DFT results

[rigid-ion Morse (force field)] BaSrTi2O6 [No. 38], +0.75% uniaxial strain along [001] (remark: doubtful): strain energy per atom = 0.313 meV/atom, uniaxial normal stress (compression negative) = 1.048 GPa
[DFT-LDA] Pd [No. 225], -3% biaxial strain in the (001) plane: volume per atom = 13.9 Å³/atom; vs measured: unstrained Pd (Fm-3m): volume 14.75 Å³/atom (diffraction)
[r²SCAN] NaSbSeTe [No. 160] (remark: doubtful: it includes the strain energy of another functional's geometry): formation enthalpy = -0.62 eV per atom
[PBE+D3(BJ)] Re4S3Se2Te3 [No. 156]: formation enthalpy = -0.09 eV per atom
[RPBE] PbSnSeTe [No. 123], +3.6% biaxial strain in the (001) plane: strain energy per atom = 23.08 meV/atom, mean in-plane stress σ∥ (positive = tensile) = 2.880 GPa
[GGA-PBE] Ba2CoReO6 [No. 139], on the lattice of Sr2CoReO6: maximum local spin moment = 2.326 μ_B
[PET-MAD-S 1.6 (machine-learned potential)] B2NP [No. 160], +2% biaxial strain in the (0001) plane: volume per atom = 9.1 Å³/atom
[DFT-LDA] InS, ultrathin sheet: conduction-band effective mass = 0.23 m0
[LAK] Zr3TiC4 [No. 221], on the lattice of HfZr3C4 (remark: doubtful): DOS near EF (about ±0.2 eV) = 0.105 states/eV per atom
[DFT-LDA] Cd4HgSe5 [No. 156], P3m1 order with 10% unlike pairs: volume per atom = 27.7 Å³/atom
[AM05] Hf5TiN6 [P4/mmm], -1% uniaxial strain along [100]: DOS near EF (about ±0.4 eV) = 0.324 states/eV per atom, strain energy per atom = 1.259 meV/atom, uniaxial normal stress (compression negative) = -3.891 GPa
[GGA-PBEsol] SrRuO3 [No. 140], -0.75% uniaxial strain along [100]: c = 7.927 Å, theoretical density = 6.627 g/cm^3, average nearest-neighbour interatomic distance = 2.083 Å, minimum distance from O to its nearest neighbors = 1.969 Å, longest O bond length in the first coordination shell = 1.982 Å, average lateral strain = 0.247 %; vs measured: unstrained SrRuO3 (orthorhombic perovskite, Pnma): density 6518 kg/m³
[LDA+SOC] trigonal Te: calculated E_gap = 0.00 eV; vs measured: band gap 0.33 eV (0 K)
[rigid-ion Morse (force field)] MgZn2O3 [No. 119], +1.2% biaxial strain in the (001) plane: volume per atom = 11.8 Å³/atom
[HSE06@PBE] ZrGeO4 [No. 31]: calculated E_gap = 3.82 eV
[vdW-DF-C09] ScIn2AlO6 [No. 146]: hole eff. mass (directional harmonic avg.) = 1.601 m0, Voigt–Reuss–Hill shear modulus = 74.35 GPa, Hill-averaged Young's modulus = 195.7 GPa, elastic stiffness constant C11 = 313.3 GPa, elastic stiffness constant C12 = 161.0 GPa
[GGA-PBEsol] Pb2ZrTiO6 [P4/mmm], at 7.5 GPa: hole eff. mass (directional harmonic avg.) = 0.409 m0
[GGA-PBEsol] CuAlTe2 [No. 156], at 2 GPa: lowest ω_opt(Γ) (< 0 if imaginary) = 29.63 cm^-1
[PBE+U] Cd4Cr6O13 [No. 217]: unit cell dimension a = 9.098 Å
[PBEsol0] Na4SiGeO6 [No. 8], at 3 GPa: calculated E_gap = 5.79 eV
[GGA-PBEsol] SrPbTi2O6 [I-42m], +4.5% biaxial strain in the (001) plane: unit cell dimension a = 5.766 Å, c = 7.618 Å, theoretical density = 6.380 g/cm^3, average nearest-neighbour interatomic distance = 2.135 Å, minimum distance from O to its nearest neighbors = 1.905 Å, longest O bond length in the first coordination shell = 2.039 Å
[GGA-PBE] SiO2 [No. 5], +1.5% biaxial strain in the (001) plane: conduction-band effective mass = 0.58 m0; vs measured: SiO2 (amorphous): electron mass 0.5 m_e (film, tunnelling effective mass, thermally grown thin oxide, Fowler-Nordheim tunnelling)
[GGA-PBE] BeCd2HgSe4 [No. 25]: calculated E_gap = 0.50 eV
[GGA-PBEsol] Pt3PdGeSi3 [No. 6], at 5 GPa: calculated E_gap = 0.00 eV